Calculated properties

With PET-OMAD-S (machine-learned potential), we obtain for zincblende CdTe [F-43m, cubic] (remark: without LO-TO splitting) a highest zone-center phonon of 143 cm⁻¹. In experiments on it, the highest zone-centre phonon is 141 cm⁻¹ (Raman scattering).
With r2SCAN, we obtain for Al6Cu2RhPt3 [I4mm, tetragonal] (+2% biaxial strain in the (001) plane, other dimensions held) (remark: without LO-TO splitting) a highest zone-center phonon of 329 cm⁻¹.
With PBEsol, we obtain for ScCa2S3 [P-3m1, trigonal] (on the lattice of Ca2YS3) (remark: without LO-TO splitting) a highest zone-center phonon of 293 cm⁻¹.
With LDA, we obtain for O [Cmcm, orthorhombic] (at 6 GPa) (remark: without LO-TO splitting) a highest zone-center phonon of 1624 cm⁻¹.
Calculations on ordered Hf0.5Ti0.5O2 [I4_1md, tetragonal] (+3.6% uniaxial strain along [001]) with PBEsol (remark: without LO-TO splitting) yield a highest zone-center phonon of 795 cm⁻¹.
Calculations on Ca3Sr3GeO8 [C2/m, monoclinic] (+3% biaxial strain in the (001) plane, other dimensions held) with PBEsol (remark: without LO-TO splitting) yield a highest zone-center phonon of 496 cm⁻¹.
Calculations on IrNbTaTi [F-43m, cubic] (-1.5% biaxial strain in the (001) plane) with HSE06 (remark: without LO-TO splitting) yield a highest zone-center phonon of 267 cm⁻¹.
With SevenNet-0 (machine-learned potential), we obtain for Ga2Ru2YC [P4/mmm, tetragonal] (remark: without LO-TO splitting) a highest zone-center phonon of 282 cm⁻¹.
With r2SCAN, we obtain for Rh2WMg [P4/mmm, tetragonal] (remark: without LO-TO splitting) a highest zone-center phonon of 291 cm⁻¹.
With r2SCAN, we obtain for Bi2TeO6 [Ccce] (remark: without LO-TO splitting) a highest zone-center phonon of 770 cm⁻¹.
Calculations on CaBiO3 [R3] (at 5 GPa) with r2SCAN (remark: without LO-TO splitting) yield a highest zone-center phonon of 625 cm⁻¹.
With HSE06, we obtain for AlAg2 [P2_1/m, monoclinic] (remark: without LO-TO splitting) a highest zone-center phonon of 254 cm⁻¹.
Calculations on Re3TiS5Te3 [P3m1, trigonal] with r2SCAN+D3(BJ) (remark: without LO-TO splitting) yield a highest zone-center phonon of 413 cm⁻¹.
Calculations on Pb3MgS4 [C2/m, monoclinic] with SevenNet-l3i5 (machine-learned potential) (remark: without LO-TO splitting) yield a highest zone-center phonon of 249 cm⁻¹.
With HISS, we obtain for Cs2GeCl5Br [I4mm, tetragonal] (+0.8% uniaxial strain along [110]) (remark: without LO-TO splitting) a highest zone-center phonon of 320 cm⁻¹.
Calculations on ordered In0.25Al0.75P0.5As0.5 [P-4m2, tetragonal] (+1% uniaxial strain along [110]) with r2SCAN (remark: without LO-TO splitting) yield a highest zone-center phonon of 425 cm⁻¹.